{"compound": "hcp cadmium", "space_group": "P6_3/mmc, no. 194", "method": "DFT-PBE", "lowest optical phonon at the zone centre (negative if imaginary) [cm⁻¹]": 31.00}
{"compound": "Fe4RbCsAs4", "space_group": "Cmmm, no. 65", "method": "DFT (LDA)", "remark": "doubtful: it includes the strain energy of another functional's geometry", "formation energy [eV/atom]": -0.36}
{"compound": "CdAuSb", "space_group": "F-43m, no. 216", "system": "+2.4% uniaxial strain along [001]", "method": "PW91", "computed band gap [eV]": 0.00}
{"compound": "Ti5SnN6", "space_group": "C2/m", "method": "DFT-r2SCAN", "computed band gap [eV]": 0.00}
{"compound": "TlInPt", "space_group": "F-43m, no. 216", "method": "DFT (LDA)", "density of states within about 0.2 eV of the Fermi level [states/eV per atom]": 0.439, "mean Fermi velocity [10⁵ m/s]": 9.281}
{"compound": "MoWS3Se", "space_group": "P3m1, no. 156", "method": "rev-vdW-DF2", "computed smallest direct gap [eV]": 1.584}
{"compound": "GeSSe", "space_group": "P-3m1", "method": "PBE+D3(BJ)", "elastic constant C33 [GPa]": 33.12, "elastic constant C44 [GPa]": 10.37}
{"compound": "Sr2ScTaO6", "space_group": "C2/c", "system": "+0.5% biaxial strain in the (001) plane", "method": "MACE-MPA-0 (machine-learned potential)", "lowest optical phonon at the zone centre (negative if imaginary) [cm⁻¹]": -65.58}
{"compound": "NdCoAl4", "space_group": "Pmma", "method": "DFT-PBE", "formation energy [eV/atom]": -0.51}
{"compound": "Pb3ZnO4", "space_group": "P4mm, no. 99", "system": "+0.5% uniaxial strain along [100]", "method": "PBE+D3(BJ)", "mean electron effective mass [m_e]": 0.45}
{"compound": "VTi2HfO8", "space_group": "P-4m2, no. 115", "system": "+3.6% biaxial strain in the (001) plane", "method": "PET-OMat-S (machine-learned potential)", "volume [Å³/atom]": 12.6}
{"compound": "8H-zinc sulfide", "system": "+2% biaxial strain in the (0001) plane", "method": "SevenNet-l3i5 (machine-learned potential)", "volume [Å³/atom]": 20.8, "measured": "unstrained ZnS (8-layer polytype, P63mc): volume = 19.71 Å³/atom (diffraction)"}
{"compound": "LaRbS2", "space_group": "R-3m, no. 166", "system": "-0.8% uniaxial strain along [0001]", "method": "HSE06@PBE", "computed band gap [eV]": 3.56, "measured": "LaRbS2 (R-3m): optical gap = 3.84 eV (at room temperature, from photoluminescence excitation spectra, on an Eu-doped single crystal)"}
{"compound": "Zr2SeTe3", "space_group": "P3m1", "method": "PBE+D3(BJ)", "shear modulus (Hill average) [GPa]": 13.95, "Young's modulus (Hill average) [GPa]": 36.91, "elastic constant C11 [GPa]": 81.21, "elastic constant C12 [GPa]": 31.89, "elastic constant C13 [GPa]": 16.86, "elastic constant C33 [GPa]": 42.17}
{"compound": "PdPtGeSi", "space_group": "Pm", "system": "-1% biaxial strain in the (001) plane", "method": "DFT-PBE", "density of states within about 0.2 eV of the Fermi level [states/eV per atom]": 0.247}
{"compound": "Nb3CP2", "space_group": "R32, no. 155", "method": "DFT-PBEsol", "lowest optical phonon at the zone centre (negative if imaginary) [cm⁻¹]": 160.0}
{"compound": "NbTaLi2S6", "space_group": "R3, no. 146", "system": "+2% biaxial strain in the (0001) plane, other dimensions held", "method": "DFT-PBE", "hole mass (harmonic mean over directions) [m_e]": 0.838, "energy relative to the unstrained cell [meV/atom]": 5.039, "mean in-plane stress, positive in tension [GPa]": 2.103}
{"compound": "FeNaKF4", "space_group": "Amm2, no. 38", "system": "on the lattice of KNaMnF4", "method": "DFT-r2SCAN", "net magnetic moment [μB/atom]": 0.00}
{"compound": "B2 LiPd", "method": "DFT-r2SCAN", "volume [Å³/atom]": 13.1, "measured": "volume = 13.19 Å³/atom (diffraction)"}
{"compound": "Si6GeC5", "space_group": "P31m, no. 157", "system": "+1% biaxial strain in the (0001) plane", "method": "PET-OMat-S (machine-learned potential)", "volume [Å³/atom]": 12.2}
{"compound": "ZnLa", "space_group": "Pm-3m, no. 221", "method": "DFT-PBEsol", "volume [Å³/atom]": 25.1, "measured": "volume = 26.37 Å³/atom (diffraction)"}
{"compound": "NbTaO5", "space_group": "Pmn2_1, no. 31", "method": "SCAN", "mean electron effective mass [m_e]": 0.63}
{"compound": "PbMo6Se4S4", "space_group": "P-1, no. 2", "method": "PET-OMat-S (machine-learned potential)", "volume [Å³/atom]": 20.6}
{"compound": "GeZrO4", "space_group": "Cmmm, no. 65", "system": "-1% uniaxial strain along [010]", "method": "DFT-PBEsol", "lattice constant a [Å]": 6.531, "lattice constant b [Å]": 6.612, "lattice constant c [Å]": 3.068, "density [g/cm³]": 5.712, "mean distance to the nearest neighbour [Å]": 1.940, "shortest distance from Ge to its first shell of neighbours [Å]": 1.888}